Computed values

Sc3In3AlN7 in Cm, #8
functional: mBJ
conduction-band effective mass: 0.63 m₀

stannite-type Cu2HgSiTe4, uniaxially strained by +1.5% along [110], zero transverse strain
functional: MACE-MPA-0 (machine-learned potential)
strain energy Es: 1.469 meV/atom
axial stress under uniaxial loading (tensile positive): 1.071 GPa

Pb3ZrTi2O9 in P-3m1, #164
functional: r²SCAN+rVV10
ΔHf: -2.64 eV atom⁻¹

C in Fd-3m, at 2 GPa
functional: DFT (PBEsol)
calculated minimum direct band gap: 5.595 eV
experiment: C (diamond, Fd-3m) at ambient pressure: smallest direct gap = 7.3 eV (Γ25'v to Γ15c)

cubic lithium antimonide, (111) biaxial strain, ε = -2.4%
functional: MACE-MPA-0 (machine-learned potential)
average volume per atom: 16.8 Å3/atom
experiment: unstrained Li3Sb (Fm-3m): volume = 17.75 Å³/atom (diffraction)

CuPt-ordered In0.5Ga0.5Sb
functional: revPBE+D3(BJ)
average volume per atom: 32.1 Å3/atom

sodium zinc antimonide in P4/nmm, #129
functional: DFT (PBEsol)
unit-cell parameter a: 4.397 Å
lattice parameter c: 7.399 Å
crystal density: 4.880 g/cc
mean nearest-neighbour (NN) spacing: 2.903 Å
experiment: a = 4.442 Å

Zn6GaAl3O12 in Cm, #8
functional: DFT (PBEsol)
average volume per atom: 10.7 Å3/atom

stishovite (SiO2) in P42/mnm, +1.2% uniaxial strain along [110]
functional: DFT (PBE)
calculated minimum direct band gap: 4.911 eV
experiment: unstrained SiO2 (P42/mnm): optical gap = 8.75 eV (single crystal, 290 K, optical absorption threshold)

B1 aluminum nitride, (001) biaxial strain, ε = -2%
functional: PBEsol+D3(BJ)
strain energy Es: 12.69 meV/atom
mean in-plane normal stress in the tension-positive convention: -12.48 GPa

BaSrRu2O6 in P4/mmm, #123
functional: MACE-MPA-0 (machine-learned potential)
elastic stiffness constant C44: 67.39 GPa
Poisson's ratio from the Hill-averaged bulk and shear moduli: 0.340
polycrystalline longitudinal sound velocity: 6.034 km/s
shear sound speed (polycrystalline): 2.970 km/s
Debye characteristic temperature from elastic data: 422.2 K

MnVN2 in R-3m, #166
functional: DFT (PBE)
average volume per atom: 8.7 Å3/atom